## MnFe3 in Pmm2, +1.6% biaxial strain in the (010) plane
PW91 results
volume per atom: 10.5 Å³ per atom

## LaYTi2Se6 in Fm-3m, no. 225
RPBE results
DOS near EF (about ±0.2 eV): 0.611 states/eV per atom

## AgMgAuSn in F-43m, no. 216, at 4.5 GPa
rev-vdW-DF2 results
volume per atom: 18.5 Å³ per atom

## InGaNAs in R3m, +2.4% biaxial strain in the (0001) plane
PET-MAD-S 1.6 (machine-learned potential) results
ΔE vs. the undeformed cell: 6.058 meV per atom
average in-plane stress (σxx + σyy)/2 (tensile > 0): 2.204 GPa

## Hf3Ti2N5 in C2/m, no. 12, -1.5% (100) biaxial strain
DFT-PBE results
first-shell Hf bond distance (max.): 2.252 Å
εzz (z normal to the (100) plane): 1.185 %

## Mo3C2P in R32, no. 155
DFT-r2SCAN results
DOS near EF (about ±0.2 eV): 0.271 states/eV per atom

## Sn (tin) in P63/mmc, no. 194
DFT-r2SCAN results
elastic constant C44: 21.63 GPa
VRH Poisson's ratio: 0.256
estimated Vickers hardness (empirical correlation): 3.843 GPa
longitudinal acoustic velocity (polycrystalline average): 3.730 km s⁻¹
speed of sound (shear waves, polycrystal): 2.136 km s⁻¹
Debye temperature derived from elastic moduli: 215.3 K
measured: Sn (I41/amd): Poisson's ratio 0.34 (298 K), longitudinal speed of sound 3.32 km/s (298 K), transverse speed of sound 1670 m/s (298 K, rolled), Debye temperature 200 K (calorimetric, limit T to 0 K); Sn (body-centred tetragonal, I41/amd): Knoop hardness 7 kgf/mm²

## HgZnSe2 in P3m1, no. 156, P3m1 ordered phase, 38% dissimilar pairs
PET-MAD-S 1.6 (machine-learned potential) results
volume per atom: 26.1 Å³ per atom

## Al2GeGa5 in P3m1
PET-MAD-S 1.6 (machine-learned potential) results
E_f: 0.16 eV/atom

## GaSc7N8 in Pmm2, no. 25
DFT-PBE results
remark: doubtful: it includes the strain energy of another functional's geometry
E_f: -1.46 eV/atom

## SnGe2N4 in P21/m, -1% biaxial strain in the (100) plane
DFT-r2SCAN results
theoretical electronic band gap: 1.65 eV

## NiAu2CdZn4 in R-3m, no. 166
DFT-PBEsol results
DOS near EF (about ±0.2 eV): 0.312 states/eV per atom

## VTa2NbO8 in Cmmm, no. 65, -3% biaxial (010) strain at constant perpendicular cell length
DFT-PBEsol results
DOS near EF (about ±0.4 eV): 0.449 states/eV per atom
spin polarisation of the electronic states near the Fermi level: 22.96 %
highest spin moment of any atom: 1.807 μ_B
average in-plane stress (σxx + σyy)/2 (tensile > 0): -20.71 GPa

## 413 MAX phase Ti4AlN3
DFT-PBEsol results
a-axis lattice constant: 2.964 Å
unit-cell parameter c: 23.27 Å
calculated density: 4.885 g/cc
average nearest-neighbor distance: 2.165 Å
minimum distance from Al to its nearest neighbors: 2.815 Å
first-shell Al bond distance (max.): 2.964 Å
measured: a = 2.988, c = 23.372 Å (Rietveld refinement of neutron and X-ray powder diffraction), density 4.6 g/cm³ (ceramic)

## Na2CaFeF7 in Ima2, no. 46
DFT-r2SCAN results
total magnetic moment per atom: 0.46 Bohr magnetons per atom

## SnGeSe2, sheet, in-plane strain: +1.2%, biaxial
HSEsol results
theoretical electronic band gap: 1.41 eV